Simulation summary

When CHgOSn [R3m] (sheared by +1.8% between the [1-100] and [0001] axes) is calculated with WC, the strain energy is 0.576 meV per atom and the shear stress component is 0.621 GPa. We ran DFT-PBEsol on MnRbSb [P4/nmm] (+1.5% biaxial strain parallel to (001)) and found that its theoretical E_gap is 0.71 eV. When Co5Ge4Na2O14 [P-1] is calculated with PBE+U, the formation energy from the elements is -1.78 eV atom⁻¹. We ran DFT-PBEsol on TaW4 [C2/m] and found that its electronic density of states near the Fermi level (within about 0.2 eV) is 0.379 states/eV per atom, its free-carrier plasma energy averaged over all directions is 7.046 eV and its direction-averaged ρλ is 9.452 10⁻¹⁶ Ω m². We ran PET-OMat-S (machine-learned potential) on CoNi6Pt [Pmm2] and found that its modulus of rigidity (Hill average) is 77.00 GPa and its Young's modulus (Voigt–Reuss–Hill average) is 205.1 GPa. When PtCoO2 [R-3m] is calculated with DFT-PBEsol, the a-axis length is 2.807 Å, the cell length c is 17.71 Å, the crystal density is 11.79 g/cm3, the average distance from each atom to its closest neighbor is 1.911 Å, the shortest Pt–neighbor distance in the first coordination shell is 1.987 Å and the d_max from Pt to its first coordination shell is 1.987 Å. In the lab, PtCoO2 (R-3m) shows a = 2.82, c = 17.8 Å (delafossite). We ran DFT-PBEsol on AsBiO6Pb2 [P4/mmm] and found that its crystal density is 9.246 g/cm3, its average distance from each atom to its closest neighbor is 2.166 Å, its a-axis length is 4.167 Å, its cell length c is 8.216 Å and its average distance from the As site to its 2 nearest neighbors is 1.898 Å. When Nb3Sb [Pm-3n] (-1.2% biaxial strain in the (001) plane) is calculated with DFT (LDA), the crystal density is 9.598 g/cm3, the average distance from each atom to its closest neighbor is 2.655 Å, the shortest Nb–neighbor distance in the first coordination shell is 2.561 Å, the d_max from Nb to its first coordination shell is 3.194 Å and the ε⊥ (normal to the (001) plane) is 0.814 %. Measurements on unstrained Nb3Sb (β-W, Pm-3n) find a density of 9.126 g/cm³. When AsAuClTl [P3m1] is calculated with DFT (r2SCAN) (remark: doubtful), the average vF is 3.188 10⁵ m/s. We ran DFT-PBEsol on LiNbO3 (lithium niobate) [R-3c] (P = 12 GPa) and found that its a-axis length is 5.072 Å, its cell length c is 13.33 Å, its crystal density is 4.958 g/cm3, its average distance from each atom to its closest neighbor is 1.887 Å and its shortest Nb nearest-neighbor distance is 1.955 Å. Measurements on LiNbO3 (R-3c) at ambient pressure find a = 5.138, c = 13.499 Å (diffraction). Measurements on LiNbO3 (trigonal 3m, R3c) at ambient pressure find a density of 4.64 g/cm³ (single crystal). When CdMg4O5 [I-4m2] ((001) plane strained biaxially by +1.6%, remaining dimensions unchanged) is calculated with DFT (r2SCAN), the me* is 0.40 m_e. We ran SevenNet-l3i5 (machine-learned potential) on LaMn2O6Y [P-3m1] and found that its modulus of rigidity (Hill average) is 56.26 GPa, its Young's modulus (Voigt–Reuss–Hill average) is 149.3 GPa, its C11 is 198.2 GPa, its C12 is 103.6 GPa, its C13 is 117.5 GPa and its C33 is 225.0 GPa. When CsGeI3 (cesium germanium triiodide) [Pm-3m] (using the CsSnI3 cell parameters) is calculated with PBEsol0, the theoretical E_gap is 2.00 eV. Experimentally, unstrained CsGeI3 (R3m) has a band gap of 1.6 eV. When HfN5Nb2Ta2 [I4mm] (-0.75% biaxial strain parallel to (001)) is calculated with DFT-PBEsol, the ⟨σ∥⟩ (tension positive) is -6.543 GPa. When AgMn6N2Zn [P4/mmm] is calculated with DFT (LDA), the electronic density of states near the Fermi level (within about 0.2 eV) is 1.010 states/eV per atom, the spin polarization near the Fermi level is -14.80 % and the largest on-site spin moment is 2.681 Bohr magnetons. When C3Nb4Ta2 [C2/m] (ordering with C2/m symmetry, 44% of pairs unlike) is calculated with DFT (r2SCAN), the formation energy from the elements is -0.66 eV atom⁻¹.